First-principles data

1. HfZrN2 (P4/mmm): r²SCAN DOS within ~0.4 eV of EF 0.300 states/eV per atom
2. In3B3N5As (P3m1): rev-vdW-DF2 ΔEf 0.0 eV atom⁻¹
3. Nb2CN (Imm2), +1.5% biaxial strain in the (001) plane: PBEsol atomic volume 11 Å³/atom
4. magnesium cadmium mercury telluride (MgCd3Hg3Te7) (R3m): PET-OMat-S (machine-learned potential) (remark: without LO-TO splitting) top zone-centre optical mode 246 1/cm
5. Si2CO6 (C222): MACE-MPA-0 (machine-learned potential) ΔEf -2.2 eV atom⁻¹
6. monoclinic NaOH (P2_1/m), (001) plane strained biaxially by +1%: r²SCAN total energy per atom referenced to zero strain 0.733 meV per atom, average in-plane normal stress (+ tensile, − compressive) 1.071 GPa
7. yttrium zirconium oxide (Y2ZrO5) (C2/c), (001) plane strained biaxially by +2.25%: PBE calculated band gap 4.1 eV
8. Bi-I, shear strain of +1.5% between the [0001] and [11-20] directions: PBE mean nearest-neighbour distance 3.099 Å, minimum distance from Bi to its nearest neighbors 3.099 Å, longest Bi bond length in the first coordination shell 3.120 Å
9. barium calcium titanium oxide (BaCaTi2O6) (Cm): PBEsol (remark: doubtful: it relaxed to a cell whose proportions differ from the given one's by over 8%) ΔEf -3.2 eV atom⁻¹
10. GeSiS4 (I-4): PBEsol length of lattice vector a 5.543 Å, unit cell dimension c 8.796 Å, density 2.813 g/cc, mean nearest-neighbour distance 2.151 Å
11. sudburyite (PdSb) (P63/mmc): PBEsol atomic volume 20 Å³/atom [experiment: volume 20.10 Å³/atom (diffraction)]
12. α-Sn (Fd-3m), +0.5% biaxial strain in the (001) plane: LAK DOS within ~0.2 eV of EF 0.038 states/eV per atom, total energy per atom referenced to zero strain 0.388 meV per atom, average in-plane normal stress (+ tensile, − compressive) 0.306 GPa
13. Al-Ni compound AlNi (R-3m), +4.5% biaxial strain in (0001), no Poisson relaxation: PET-MAD-S 1.6 (machine-learned potential) total energy per atom referenced to zero strain 39.63 meV per atom, average in-plane normal stress (+ tensile, − compressive) 10.21 GPa
14. PdCo3GeSi3 (Pm): PET-OMat-S (machine-learned potential) lowest zone-center optical phonon frequency (negative if imaginary) 127.1 1/cm
15. CoAu (R-3m), on the lattice of AgAu: AM05 magnetic moment 0.9 μ_B/atom
16. NiPt (R-3m), -1.2% uniaxial strain along [0001]: MEAM (force field) total energy per atom referenced to zero strain 1.317 meV per atom, stress along the uniaxial loading direction (positive for tension) -2.665 GPa
17. Ru2Mo2CN3 (P3m1): PBE atomic volume 10 Å³/atom
18. manganese iron telluride (Mn2FeTe3) (R-3c), at 8 gigapascals: PBEsol (remark: doubtful) magnetic moment 0.6 μ_B/atom
19. Cd4S3Te (Cm), at 4 gigapascals: PBE atomic volume 26 Å³/atom
20. tantalum vanadium selenide (Ta3VSe8) (P3m1): HSEsol calculated band gap 0.0 eV
21. Ru-Ga compound Ru3Ga4 (C2/m), (100) plane strained biaxially by -1%: PBEsol atomic volume 16 Å³/atom
22. Al3AsSb2 (Imm2): PET-MAD-S 1.6 (machine-learned potential) isotropic shear modulus μ (Hill approximation) 31.65 GPa, polycrystalline Young's modulus (Hill) 79.76 GPa, Poisson's ratio (Voigt–Reuss–Hill average) 0.260, empirically predicted hardness HV 4.779 GPa, polycrystalline longitudinal sound velocity 4.901 km s⁻¹, transverse sound velocity vt of the polycrystalline aggregate 2.791 km s⁻¹
23. Y-Pt-Zn compound Y2PtZn (P4/mmm): SevenNet-l3i5 (machine-learned potential) (remark: without LO-TO splitting) top zone-centre optical mode 175 1/cm
24. VTaO4 (Cmmm): r²SCAN DOS within ~0.2 eV of EF 0.347 states/eV per atom, spin polarisation near the Fermi level 96.66 %, largest on-site spin moment 1.478 Bohr magnetons